First-principles data

Formula & Space group & Case & measured & Theory & Average volume per atom [Å³ per atom] \\
\hline
orthorhombic GeMg$_2$O$_4$Zn & Pmm2, no. 25 & - & - & r²SCAN+rVV10 & 11.0 \\
tetragonal Mg$_3$RuTi$_2$ & P4/mmm, no. 123 & - & - & TM & 18.2 \\
rhombohedral ordered Zr$_{0.5}$Ti$_{0.5}$N & R$\bar{3}$m, no. 166 & - & - & PET-OMat-S (machine-learned potential) & 10.9 \\
tetragonal Ir$_2$LaZn$_2$ & I4/mmm, no. 139 & - & - & r²SCAN+SOC & 18.5 \\
monoclinic ordered Sc$_{0.5}$In$_{0.5}$N & P2/m, no. 10 & - & - & r²SCAN & 12.1 \\
tetragonal ordered IrGa$_{0.5}$Al$_{0.5}$ & P4/mmm, no. 123 & - & - & DFT-LDA & 13.3 \\
orthorhombic CHf$_2$N$_2$Nb$_2$ & Imm2, no. 44 & - & - & MACE-MPA-0 (machine-learned potential) & 12.9 \\
rhombohedral HfO$_3$Zn & R$\bar{3}$, no. 148 & - & - & r²SCAN+rVV10 & 11.4 \\
tetragonal In$_2$LiPS$_2$ & I$\bar{4}$m2, no. 119 & - & - & vdW-DF-cx & 24.1 \\
hexagonal CuPd$_5$ & P$\bar{6}$2m, no. 189 & - & - & PET-MAD-S 1.6 (machine-learned potential) & 14.5 \\
trigonal C$_6$MoSi$_5$ & P3m1, no. 156 & - & - & GFN1-xTB (tight binding) & 11.8 \\
cubic ReSTe & F$\bar{4}$3m, no. 216 & - & volume = 21.19 Å³/atom (diffraction) & r²SCAN & 21.7 \\
monoclinic ordered Sn$_{0.125}$Si$_{0.875}$ & Cm, no. 8 & biaxially strained by -0.8% in the (001) plane & - & GFN1-xTB (tight binding) & 22.7 \\
orthorhombic Al$_2$As$_3$Ga$_2$Sb & Pmm2, no. 25 & biaxially strained by +1.5% in the (001) plane & - & r²SCAN & 24.7 \\
SrCuSi & I41md & - & - & GGA-PBEsol & 21.5 \\
tetragonal ordered InAs$_{0.5}$Sb$_{0.5}$ & P$\bar{4}$m2, no. 115 & - & - & DFT-LDA & 30.3 \\
monoclinic Na$_2$O$_5$S$_2$ & P2$_1$/m, no. 11 & - & Na2O5S2 (P21/c): volume = 14.71 Å³/atom (153 K, diffraction) & MACE-MPA-0 (machine-learned potential) & 15.1 \\
rhombohedral indium(II) telluride & R3m, no. 160 & - & InTe (Fm-3m): volume = 29.22 Å³/atom (diffraction) & rev-vdW-DF2 & 36.1 \\
cubic AlCa$_3$O & Pm$\bar{3}$m, no. 221 & - & - & TM & 22.4 \\
rhombohedral Ga$_4$HgP$_4$S & R3m, no. 160 & - & - & r²SCAN & 21.2 \\
orthorhombic AlGa$_2$Mo$_3$Sb$_3$ & Fmm2, no. 42 & biaxially strained by -0.8% in the (100) plane & - & r²SCAN & 16.9 \\
orthorhombic IrPtW$_2$ & Cmmm, no. 65 & - & - & r²SCAN & 15.1 \\
ScNiZn4 & P-6m2 & - & - & GGA-PBEsol & 14.6 \\
YScGe2O7 & C2 & - & - & r²SCAN & 13.1 \\